Crystal & Space group & Case & Functional & Result & experimental value \\
\hline
AgCu$_2$AuSn$_2$ (100) & No. 107 & 6.2 Å film & DFT-PBEsol & surface energy 0.93 J/m2 & - \\
GaBN$_2$ (11$\bar{2}$0) & No. 156 & 7.2 Å film & vdW-DF-cx & ionization energy 5.23 eV & - \\
Hf2ZrTa3N6 & P-62m & - & PET-OMAD-S (machine-learned potential) & volume 10.9 Å³/atom & - \\
AuPdZn$_2$ & No. 225 & - & DFT (LDA) & density of states within about 0.2 eV of the Fermi level 0.308 states/eV per atom; mean Fermi velocity 11.63 10⁵ m/s & - \\
wurtz-stannite CdCu$_2$SiSe$_4$ & - & - & DFT-PBEsol & volume 22.0 Å³/atom & - \\
beta-Ga$_2$O$_3$ (100) & - & 6.0 Å film & revPBE+D3(BJ) & ionization energy 6.90 eV & - \\
hexagonal Gd$_2$O$_3$ (0001) & - & 11.7 Å film & DFT-PBEsol & surface energy 0.86 J/m2 & - \\
MgIr2O4 & Fd-3m & neutral O vacancy, 28-atom cell & DFT-PBEsol & mean outward shift of the defect site's first shell of neighbours -0.161 Å; largest shift of a host atom 0.250 Å & - \\
HfNbS$_4$ & No. 10 & - & PBE+D3(BJ) & formation energy -1.39 eV/atom & - \\
LaYO$_3$ (11$\bar{2}$0) & No. 164 & 5.7 Å film & DFT-PBEsol & surface energy 1.29 J/m2 & - \\
PtNiGeSi & No. 11 & - & DFT-PBE & shortest distance between two atoms 2.277 Å & - \\
Zn$_2$Al$_3$ & No. 71 & - & PBE+D3 & volume 15.5 Å³/atom & - \\
LiF & No. 139 & Cd on the Li site, under +0.5% of biaxial strain in the (001) plane, 1 in 16 & DFT-PBE & theoretical widest gap near the Fermi level 4.363 eV; theoretical gap between filled and empty levels 0.241 eV & undoped LiF (Fm-3m): band gap 13.6 eV (direct, at zone centre) \\
MgGeN$_2$ (11$\bar{2}$0) & No. 156 & 8.1 Å film & DFT-PBE & theoretical smallest direct gap 0.709 eV & MgGeN2 (Pna21): band gap 4.28 eV (film, optical transmittance) \\
Sc$_2$YInAl$_2$N$_6$ & No. 1 & neutral Y-on-Sc antisite (site 2 of 2), 36-atom cell, from the pure elements & DFT-PBE & formation energy 0.47 eV & - \\
GaAl$_3$N$_4$ & No. 6 & Sc on the Al site (site 2 of 6), 1 in 12 & PET-OMAD-S (machine-learned potential) & substitution energy 0.00 eV & - \\